First-principles data

Compound & Space group & Case & Method & V/N [Å^3/atom] & measured \\
\hline
ordered Ta$_{0.2}$Nb$_{0.8}$N & P$\bar{6}$m2, No. 187 & -2.4% (11$\bar{2}$0) biaxial strain & PBEsol & 10.3 & - \\
AlNbSb2Cl2 & P2/m & - & PBE+D3(BJ) & 23.1 & - \\
ZnSiO3 & Ibam & +1.5% uniaxial strain along [100] & r2SCAN & 14.0 & unstrained ZnSiO3 (C2/c): volume = 11.05 Å³/atom (diffraction) \\
In$_4$Al$_2$P$_5$Sb & Cm, No. 8 & - & r2SCAN & 25.2 & - \\
spinel MgGa2O4 & Fd-3m & at 1.5 GPa & PBE & 10.9 & - \\
Na$_2$H$_3$CO$_4$F & P2$_1$/m, No. 11 & -1% (010) biaxial strain & SevenNet-0 (machine-learned potential) & 10.2 & - \\
SnPbSeTe & Pmm2, No. 25 & - & PET-OMat-S (machine-learned potential) & 32.9 & - \\
PtNi$_2$TeO$_6$ & R3, No. 146 & under uniaxial strain of -1.6% in the [11$\bar{2}$0] direction & MACE-MPA-0 (machine-learned potential) & 11.8 & - \\
Zr$_2$AlC MAX phase & - & - & PET-MAD-S 1.6 (machine-learned potential) & 17.4 & - \\
rhenium molybdenum oxide ReMoO$_6$ & P4/mmm, No. 123 & +2.4% (001) biaxial strain & PBE & 14.3 & - \\
ordered Sn$_{0.5625}$Si$_{0.4375}$ & Cm, No. 8 & +2.4% (001) biaxial strain & PBEsol & 28.4 & - \\
ordered Ge$_{0.5}$Sn$_{0.5}$O$_2$ & C2, No. 5 & - & optB88-vdW & 17.2 & - \\
Al3P2As & Imm2 & +2.4% biaxial strain in the (001) plane & LDA & 21.3 & - \\
ordered Ge$_{1.5}$Si$_{1.5}$N$_4$ & Pm, No. 6 & - & MACE-MPA-0+D3(BJ) (machine-learned potential) & 11.4 & - \\
In-Sn compound In$_3$Sn & Cmmm, No. 65 & -1.5% (010) biaxial strain & LDA & 24.7 & - \\
HfO2 & Pbcn & - & PBE & 12.2 & HfO2 (P21/c): volume = 11.53 Å³/atom (diffraction) \\